First-principles data

We ran PBEsol on the S_As defect in trigonal In3AlN3As (space group No. 156) (1 in 4) and found that its density of states within about 0.4 eV of the Fermi energy is 0.056 states/eV per atom.
We ran GAM on the Ba_Sr defect in tetragonal Sr2SnO4 (strontium orthostannate) (space group No. 138) (1 in 8) (remark: doubtful: it includes the strain energy of another functional's geometry) and found that its substitution energy E_sub is 0.19 eV.
When monoclinic AgCuSnTe3 (space group No. 11) is calculated with HSEsol, the density of states within about 0.4 eV of the Fermi energy is 0.417 states/eV per atom.
We ran r2SCAN+rVV10 on the Co_Bi defect in trirutile-type MgBi2O6 (1 in 8) and found that its substitution energy E_sub is 1.97 eV.
When tetragonal Pd2CuIn (100) (space group No. 139) (4.1 Å film) is calculated with r2SCAN (remark: doubtful), the E_vac − EF is 4.65 eV.
When monoclinic In5GaTeSe5 (space group No. 8) is calculated with PET-MAD-S 1.6+D3(BJ) (machine-learned potential), the G_VRH is 14.59 GPa, the isotropic Young's modulus in the Voigt–Reuss–Hill (VRH) scheme is 37.12 GPa and the VRH Poisson's ratio is 0.272.
When tetragonal Pt2CuGa (100) (space group No. 139) (7.9 Å film) is calculated with HSE06, the density of states within about 0.2 eV of the Fermi energy is 0.267 states/eV per atom.
We ran MACE-MPA-0 (machine-learned potential) on AlB2-type TaB2 (space group P6/mmm) and found that its bulk elastic modulus is 240 GPa. In the lab, TaB2 (P6/mmm) shows a bulk modulus of 336.3 GPa (AlB2-type hexagonal, powder, equation of state from high-pressure X-ray diffraction).
When the (100) face of orthorhombic NaAuO2 (sodium aurate) (space group No. 63) (7.2 Å film) is calculated with SevenNet-0 (machine-learned potential), the E_surf is 0.17 J/m².
We ran HSE06 on monoclinic Ag2SnSe3 (space group No. 8) and found that its calculated max. energy gap near EF is 0.775 eV and its calculated energy gap between occupied and unoccupied states is 0.775 eV. Experimentally, Ag2SnSe3 (phase not stated) has a band gap of 0.81 eV (293 K, photoelectric gap, photoconductivity).
When a (11-20) surface slab of Y2CF2 (about 7 Å thick (on the ordered crystal's own axes), with Bi for the outermost Y) is calculated with PBEsol, the calculated band-gap energy is 0.84 eV.
We ran PBE0 on a neutral Rb vacancy (site 1 of 2) in Rb4Zn2PbSn (space group Amm2) (32-atom cell) (remark: doubtful) and found that its net spin magnetization integrated over the cell is 1 Bohr magnetons.
When the Va_Te (q = 0) defect (site 2 of 8) in trigonal WMo2VTe8 (space group No. 156) (36-atom cell) is calculated with HSEsol, the calculated max. energy gap near EF is 0.385 eV, the calculated energy gap between occupied and unoccupied states is 0.385 eV, the net spin magnetization integrated over the cell is 5 Bohr magnetons and the maximum atom-resolved spin moment is 1.435 Bohr magnetons.
When the Cd_Mo defect in trigonal MoN (molybdenum mononitride) (space group No. 156) (1 in 18) is calculated with HSE06, the density of states within about 0.4 eV of the Fermi energy is 0.396 states/eV per atom.
When a sheet of Pb2SSe is calculated with PBEsol, the calculated band-gap energy is 1.25 eV.
We ran PBEsol on the Ni_Sn (q = 0) defect (6-fold site) in monoclinic CuNi3Sn2Sb (space group No. 8) (35-atom cell) and found that its density of states within about 0.4 eV of the Fermi energy is 0.589 states/eV per atom.
When monoclinic Rb2NaMnO4 (010) (space group No. 11) (5.9 Å film) is calculated with r2SCAN+rVV10, the valence band maximum below the vacuum level is 3.43 eV.
When the Zn_Cu defect in monoclinic RhCuSe4 (space group No. 10) (1 in 4) is calculated with TASK, the density of states within about 0.4 eV of the Fermi energy is 0.253 states/eV per atom.
We ran r2SCAN on monoclinic Mo4Co3NiGe4 (space group No. 6) and found that its mean bond length at the Co site for 4-fold coordination is 2.326 angstrom and its mean bond length at the Ni site for 4-fold coordination is 2.323 angstrom.
We ran PBEsol on the Ge_V defect in cubic AlVO4 (aluminum orthovanadate) (space group No. 216) (1 in 4) and found that its net spin magnetization integrated over the cell is 1 Bohr magnetons and its maximum atom-resolved spin moment is 0.134 Bohr magnetons.
When CaPb4Te4Se (space group I4/m) is calculated with PET-OMat-S (machine-learned potential), the elastic constant C44 is 11.31 GPa, the highest phonon frequency at q = 0 for the cell used in the calculation is 164.2 cm^-1, the alloy formation enthalpy from the I4/m parent compounds CaPb4Te5 and CaPb4Se5 is 8.332 meV atom⁻¹, the VRH Poisson's ratio is 0.277, the longitudinal sound velocity vl (polycrystalline) is 3.009 km s⁻¹ and the polycrystalline shear wave velocity is 1.673 km s⁻¹.
When Hg substituting for Zn in Pd7Au3Zn2 (space group Fmmm) (1 in 6) is calculated with r2SCAN, the cell length a is 5.710 angstrom, the lattice constant b is 7.600 angstrom, the cell parameter along the c axis is 17.14 angstrom, the ⟨d⟩ from the doped site to its 12 NNs is 2.846 angstrom and the ΔV/V (per-atom volumes) is 1.208 %.
When the Se_Te defect in tetragonal K2TeBr4I2 (space group No. 87) (1 in 4) is calculated with HSE06 (remark: doubtful: it includes the strain energy of another functional's geometry), the substitution energy E_sub is 1.35 eV.
When rhombohedral SrAg2Zn (11-20) (space group No. 160) (4.5 Å film) is calculated with PBEsol, the E_surf is 0.78 J/m².
When hexagonal Ag3Te (10-10) (space group No. 194) (10.7 Å film) is calculated with PBEsol, the E_vac − EF is 4.53 eV.
When tetragonal ordered TiTa0.5Nb0.5C2 (110) (space group No. 99) (8.8 Å film) is calculated with GAM (remark: doubtful: it includes the strain energy of another functional's geometry), the E_surf is 1.15 J/m².
When the Si_As defect in hexagonal Ti4N2AsSb (space group No. 187) (1 in 4) is calculated with r2SCAN, the substitution energy E_sub is 1.08 eV.
When ZrSn2S6 (space group P-31m) is calculated with r2SCAN+D3(BJ), the cell length a is 6.368 angstrom and the cell parameter along the c axis is 5.975 angstrom.
When the (10-10) surface of Fe6SiGe2 (space group P-62m) (22.3 Å film) is calculated with BEEF-vdW, the density of states within about 0.2 eV of the Fermi energy is 0.666 states/eV per atom, the spin polarization around the Fermi energy is -56.23 % and the maximum atom-resolved spin moment is 2.515 Bohr magnetons.
We ran MS-B86bl on the Si_Se defect (6-fold site) in rhombohedral Sb2Se2Te (space group No. 160) (1 in 14) (remark: doubtful: it includes the strain energy of another functional's geometry) and found that its substitution energy E_sub is 2.14 eV.
We ran rVV10 on monoclinic ScHfTe4 (space group No. 10) and found that its density of states within about 0.2 eV of the Fermi energy is 0.387 states/eV per atom, its G_VRH is 14.40 GPa, its isotropic Young's modulus in the Voigt–Reuss–Hill (VRH) scheme is 37.45 GPa and its VRH Poisson's ratio is 0.300.
When a (110) surface slab of WIr (about 8 Å thick ({100} on the underlying cubic axes)) is calculated with PBEsol, the cell length a is 3.885 angstrom, the lattice constant b is 3.901 angstrom, the avg. NN distance rNN is 2.645 angstrom and the vertical height h between the lowest and highest atoms is 5.656 angstrom.